Calculated properties

We ran GGA-PBEsol on SnZrHf in P-62m and found that its volume per atom is 22 A^3/atom. We ran GGA-PBEsol on Zr3W3N4 in C2 and found that its volume per atom is 12 A^3/atom. When Ag4Sr in Fmmm is calculated with GGA-PBEsol, the volume per atom is 22 A^3/atom. When Pd2Se3 in Pbcn is calculated with GGA-PBEsol, the volume per atom is 19 A^3/atom. When PbSn2Sr3Ba3Ge3 in C2 is calculated with PET-OMAD-S (machine-learned potential), the volume per atom is 33 A^3/atom. We ran GGA-PBEsol on InAg2Mg2 in P4/mbm and found that its volume per atom is 19 A^3/atom. We ran r²SCAN on cubic perovskite strontium ferrate(IV) in Pm-3m and found that its volume per atom is 11 A^3/atom. When Cu2MgGeSe4 in I-42m is calculated with GGA-PBEsol, the volume per atom is 22 A^3/atom. We ran GGA-PBEsol on Cr9Mo4 in R-3m and found that its volume per atom is 13 A^3/atom. We ran r2SCAN+D3(BJ)-ATM on MoTiNb2C4 in I-4m2 and found that its volume per atom is 11 A^3/atom. We ran GGA-PBEsol on Ga8NAs7 in R3 and found that its volume per atom is 19 A^3/atom. We ran GGA-PBEsol on Cd2ZnBe2SSe4 in Cm and found that its volume per atom is 21 A^3/atom. When cobalt(II) oxide in P6_3mc is calculated with GGA-PBEsol (remark: not the ground state), the volume per atom is 9 A^3/atom. Measurements on CoO (Fm-3m) find a volume of 9.68 Å³/atom (diffraction). We ran r²SCAN on Pu2O2ICl in P4mm (remark: doubtful: the cell isn't fully relaxed) and found that its volume per atom is 22 A^3/atom. When ZnRu2W in Fm-3m is calculated with GGA-PBEsol, the volume per atom is 14 A^3/atom. We ran MACE-MPA-0 (machine-learned potential) on RuBaP in P4/nmm and found that its volume per atom is 27 A^3/atom. We ran GGA-PBEsol on Cu12AlTi3 in Fmm2 and found that its volume per atom is 12 A^3/atom. We ran r2SCAN+D3(BJ) on BiMg8 in I4/mmm and found that its volume per atom is 23 A^3/atom. When La2SnO5 in Pbam is calculated with MACE-MPA-0 (machine-learned potential), the volume per atom is 14 A^3/atom. We ran GGA-PBEsol on MoTi5 in Cmmm and found that its volume per atom is 16 A^3/atom. We ran r²SCAN on Pb3S2Br2 in C2/m and found that its volume per atom is 33 A^3/atom. When Pb2TeSe in Pmma is calculated with GFN1-xTB (tight binding), the volume per atom is 28 A^3/atom. When Al2Au3Ag in Amm2 is calculated with GGA-PBEsol, the volume per atom is 16 A^3/atom. When Ni5Fe3Ir6 in Amm2 is calculated with GGA-PBEsol, the volume per atom is 12 A^3/atom. When TiTa3C4 in I4/mmm is calculated with r²SCAN, the volume per atom is 11 A^3/atom. We ran PET-OMAD-S (machine-learned potential) on AlAg3La in I4mm (remark: doubtful: it relaxed to a cell whose proportions differ from the given one's by over 8%) and found that its volume per atom is 21 A^3/atom. When GaIr2CaSi in P4/nmm is calculated with r2SCAN+SOC, the volume per atom is 17 A^3/atom. When NiRhYB2C in I-4m2 is calculated with r²SCAN, the volume per atom is 11 A^3/atom. When NiCu2Pt6WMo2 in Amm2 is calculated with HSE, the volume per atom is 14 A^3/atom. We ran GGA-PBEsol on In3CdIr2Sr4 in Cm and found that its volume per atom is 28 A^3/atom. When Ir6WMn in P-6m2 is calculated with vdW-DF2 (remark: not the ground state), the volume per atom is 16 A^3/atom. We ran PET-OMat-S (machine-learned potential) on Al2Ga3N2SbP2 in Cm and found that its volume per atom is 18 A^3/atom.